Crystal  Space group  Functional  Volume [A^3/atom]  experiment
rock-salt europium selenide  -  r²SCAN  28.7  volume = 29.66 Å³/atom (diffraction)
potassium lithium iron chloride K2LiFeCl6  P21/c, monoclinic  r2SCAN+U+rVV10  23.1  -
intermetallic HfZr2VAl3  P-6m2, hexagonal  r²SCAN  18.4  -
calcium tantalum oxynitride (CaTaO2N)  P212121, orthorhombic  HSE06+D3  11.9  -
Ra2MnPoO6  Fm-3m, cubic  r2SCAN+U  14.7  -
radium telluride (RaTe)  Fm-3m, cubic  r²SCAN  48.0  -
erbium silicide Er5Si3  P63/mcm, hexagonal  r²SCAN  23.5  -
lithium magnesium phosphide LiMgP  Fddd, orthorhombic  LAK  18.1  -
ScNbBO  Pmmn  PBE  11.4  -
Y3CoPd2Sn3  P-62m  r²SCAN  20.9  -
defect chalcopyrite cadmium indium telluride  I-4, tetragonal  HSE06+D3  33.5  volume = 34.10 Å³/atom (diffraction)
Rb2RuTaO6  Fm-3m  r²SCAN  12.7  -